1. Mg2SnSiN4 (I-4), S substituting for N, 6.25% S: DFT-PBEsol cell parameter a 4.779 Å, length of lattice vector c 8.924 Å, mean separation between the doped site and its nearest neighbour (NN) 2.193 Å, relative variation of the volume per atom 4.376 %
2. MoSeTe (P-6m2): rev-vdW-DF2 cell parameter a 3.417 Å, length of lattice vector c 27.12 Å
3. ScInAlN₃ (scandium indium aluminum nitride) (Cc), Sn_Al defect, 1 out of 6: DFT-PBE cell parameter a 10.35 Å, b 5.961 Å, length of lattice vector c 5.414 Å, average distance from the dopant site to its 4 nearest neighbors 2.085 Å, relative variation of the volume per atom 3.092 %
4. InAl₂N₃ (indium aluminum nitride) (P3m1): DFT-PBE cell parameter a 3.254 Å, length of lattice vector c 8.083 Å, theoretical density 4.721 g/cm³, mean nearest-neighbour (NN) spacing 1.935 Å, smallest interatomic separation 1.870 Å
5. CsMn₂P₂ (cesium manganese phosphide) (I4/mmm), As_P defect, 1 out of 10: DFT-PBE cell parameter a 3.824 Å, length of lattice vector c 14.87 Å, average distance from the dopant site to its 4 nearest neighbors 2.393 Å, relative variation of the volume per atom 0.870 %
6. NaCdP (sodium cadmium phosphide) (P6₃mc), Li_Cd defect, 1 out of 8: DFT-PBEsol cell parameter a 4.291 Å, length of lattice vector c 9.325 Å, average distance from the dopant site to its 3 nearest neighbors 2.446 Å, relative variation of the volume per atom -1.311 %
7. 4H-Ag (P6₃/mmc): DFT-PBEsol cell parameter a 2.872 Å, length of lattice vector c 9.335 Å, theoretical density 10.75 g/cm³, mean nearest-neighbour (NN) spacing 2.863 Å, smallest interatomic separation 2.863 Å; vs experiment: a = 2.886, c = 10 Å (diffraction); Ag (cubic close-packed, Fm-3m): density = 10.5 g/cm³
8. VSnSe4 (P2/m): r2SCAN+D3(BJ) cell parameter a 5.887 Å, b 3.611 Å, length of lattice vector c 6.578 Å, theoretical density 5.766 g/cm³, mean nearest-neighbour (NN) spacing 2.562 Å, β (conventional cell) 90.25 degrees
9. HfSnO₄ (hafnium tin oxide) (P2₁/c): DFT (r2SCAN) cell parameter a 5.777 Å, b 4.790 Å, length of lattice vector c 5.763 Å, theoretical density 8.128 g/cm³, mean nearest-neighbour (NN) spacing 2.064 Å, β (conventional cell) 112.2 degrees
10. TiVCo2Si2 (Pmn21): DFT-PBE cell parameter a 3.622 Å, b 6.034 Å, length of lattice vector c 6.876 Å, theoretical density 6.030 g/cm³, mean nearest-neighbour (NN) spacing 2.359 Å, smallest interatomic separation 2.257 Å
11. InGa₃SeS₃ (P3m1), P_Se defect, 1 out of 4: PBE+D3(BJ) cell parameter a 3.718 Å, length of lattice vector c 15.49 Å, average distance from the dopant site to its 3 nearest neighbors 2.312 Å, relative variation of the volume per atom -1.607 %
12. NaZnH3 (Pm-3m), Mg substituting for Na, 1 in 8: DFT-PBEsol cell parameter a 3.630 Å, average distance from the dopant site to its 12 nearest neighbors 2.489 Å, relative variation of the volume per atom -0.471 %
13. Ta₂NbN₃ (tantalum niobium nitride) (P6̄2m): DFT-PBEsol cell parameter a 5.189 Å, length of lattice vector c 5.790 Å
14. InGa₅N₆ (indium gallium nitride) (P3m1): DFT-PBE cell parameter a 3.274 Å, length of lattice vector c 16.08 Å
15. HgZnSeTe (R3m), P_Te defect, 1 out of 7: DFT-PBEsol cell parameter a 4.242 Å, length of lattice vector c 21.16 Å, average distance from the dopant site to its 4 nearest neighbors 2.407 Å, relative variation of the volume per atom -3.066 %
16. CSi₃ (P4̄m2): DFT-PBEsol cell parameter a 3.417 Å, length of lattice vector c 5.008 Å
17. InGaPAs (R3m), -0.75% biaxial strain in the (0001) plane, indexed on the ordered cell: DFT-PBE cell parameter a 4.110 Å, length of lattice vector c 20.37 Å
18. GeSi3 (P-6m2): DFT (r2SCAN) cell parameter a 3.867 Å, length of lattice vector c 12.78 Å
19. Ni-Cu-Al compound NiCuAl₂ (P4/mmm), Ag_Cu defect, 12.5% Ag substitution: DFT-PBEsol cell parameter a 2.902 Å, length of lattice vector c 5.914 Å, average distance from the dopant site to its 14 nearest neighbors 2.755 Å, relative variation of the volume per atom 1.666 %
20. TaN (tantalum nitride) (I4₁md): DFT-PBE cell parameter a 2.915 Å, length of lattice vector c 10.29 Å, theoretical density 14.81 g/cm³, mean nearest-neighbour (NN) spacing 2.225 Å, average bond length from Ta to its 6 closest atoms 2.238 Å; vs experiment: TaN (ε, hexagonal B35): density = 14.3 g/cm³
21. rhombohedral Ca₃SiO₅, N_O defect (site 6 of 9), 1 out of 15: DFT-PBEsol cell parameter a 7.088 Å, length of lattice vector c 25.28 Å, mean separation between the doped site and its nearest neighbour (NN) 1.737 Å, relative variation of the volume per atom 0.675 %
22. Li3Zn (Fm-3m): DFT (r2SCAN) (remark: doubtful) cell parameter a 6.350 Å
23. Ge₃Si₃N₈ (P6̄), Ga_Si defect, 1 out of 6: DFT-PBEsol cell parameter a 7.891 Å, length of lattice vector c 3.011 Å, average distance from the dopant site to its 4 nearest neighbors 1.880 Å, relative variation of the volume per atom 2.381 %
24. BiSb₃Se₂Te₄ (Cm): DFT-PBE cell parameter a 21.50 Å, b 4.276 Å, length of lattice vector c 7.409 Å, theoretical density 6.125 g/cm³, mean nearest-neighbour (NN) spacing 2.897 Å, β (conventional cell) 98.38 degrees